Simulation summary

crystal  symmetry  case  expt.  method  remark  result
NaRbCsAs  P63mc  pressure: 1 GPa  -  hybrid DFT (HSE06)  -  calculated E_g^dir 0.895 eV
C6FI2N3O6  C2  pressure: 2 GPa  -  r²SCAN+D3(BJ)  -  calculated E_g^dir 2.006 eV
Sr2TeSe2  I4/mmm  pressure: 2 GPa  -  AM05  -  calculated E_gap 0.8 eV
ReFeRhGe  F-43m  -  -  HISS  -  calculated E_gap 0.0 eV
ZnHgBe2TeSe3  Cm  -1.6% (001) biaxial strain  -  DFT (PBEsol)  -  directionally averaged hole effective mass (harmonic mean) 0.255 m0; energy relative to the unstrained structure 4.063 meV/atom; mean in-plane stress σ_∥ (positive = tensile) -1.802 GPa
MnRbSb  P4/nmm  -  -  LMBJ  -  magnetic moment per atom 0.0 μB/atom
Co  P4132  -  Co (Fm-3m): volume 11.17 Å³/atom (diffraction)  PET-OMat-S (machine-learned potential)  -  average volume per atom 11 A^3/atom
Cu6Pt  R-3  -  -  GFN1-xTB (tight binding)  -  C44 15.96 GPa; Poisson's ratio (Hill) 0.394; polycrystalline longitudinal sound velocity 3.431 km s⁻¹; transverse wave speed c_T in a polycrystalline solid 1.434 km s⁻¹; θ_D^el 199.0 K
Hg2BeSe2Te  P3m1  -  -  hybrid DFT (HSE06)  -  calculated E_gap 0.6 eV
Bi2Sc2TeSe  P4mm  +2% equibiaxial strain in (100), other strain components zero  -  PET-OMAD-S (machine-learned potential)  -  energy relative to the unstrained structure 8.327 meV/atom; mean in-plane stress σ_∥ (positive = tensile) 2.494 GPa
GaBa2Se  Cmcm  -  -  DFT (r2SCAN)  -  average volume per atom 37 A^3/atom
Mo6SnGe  P4/mmm  -  -  PET-MAD-S 1.6 (machine-learned potential)  -  average volume per atom 16 A^3/atom
La2AlTe  R-3m  -  -  SevenNet-l3i5 (machine-learned potential)  doubtful: it relaxed to a cell whose proportions differ from the given one's by over 8%  lowest q = 0 optical phonon frequency ν_opt (minus sign if imaginary) 81.17 cm-1
Rh2SrBa3O9  P-3m1  pressure: 3 GPa  -  DFT (PBEsol)  -  magnetic moment per atom 0.3 μB/atom
Ni6Ti4ScMg  I4/mmm  -  -  DFT (r2SCAN)  -  average volume per atom 14 A^3/atom
BiSnIn  Pnma  +1.5% (010) biaxial strain  -  DFT (r2SCAN)  -  average volume per atom 30 A^3/atom
Li5NCl2  Immm  -  -  DFT (PBEsol)  doubtful  directionally averaged hole effective mass (harmonic mean) 2.951 m0
NiMg2CaSe4  Fmmm  -  -  MACE-MPA-0 (machine-learned potential)  -  B_0 59 GPa
AgRh7  Fm-3m  +2.4% equibiaxial strain in (001), other strain components zero  -  r²SCAN+rVV10  -  density of states within about 0.2 eV of the Fermi energy 1.543 states/eV per atom; energy relative to the unstrained structure 26.80 meV/atom; mean in-plane stress σ_∥ (positive = tensile) 12.07 GPa
Zr3Bi2As  Cmcm  -  -  PET-OMAD-S (machine-learned potential)  -  isotropic shear modulus μ (Hill approximation) 56.80 GPa; Hill-averaged Young's modulus 143.4 GPa; Poisson's ratio (Hill) 0.263; polycrystalline longitudinal sound velocity 4.330 km s⁻¹; transverse wave speed c_T in a polycrystalline solid 2.457 km s⁻¹; θ_D^el 287.9 K
Si2CN4  Aea2  -  -  hybrid DFT (HSE06)  -  average electron effective mass 0.93 m0
CrScNa2Se4  P2/m  moments aligned ↑↑↓  -  B1WC  -  calculated E_gap 1.7 eV
Ga4ZnHg3Sr2  P-4m2  -  -  DFT (PBEsol)  -  lowest q = 0 optical phonon frequency ν_opt (minus sign if imaginary) 28.64 cm-1
IrErSi3  I4mm  ε_[001] = -1.6%, uniaxial  -  DFT (PBEsol)  -  calculated E_gap 0.0 eV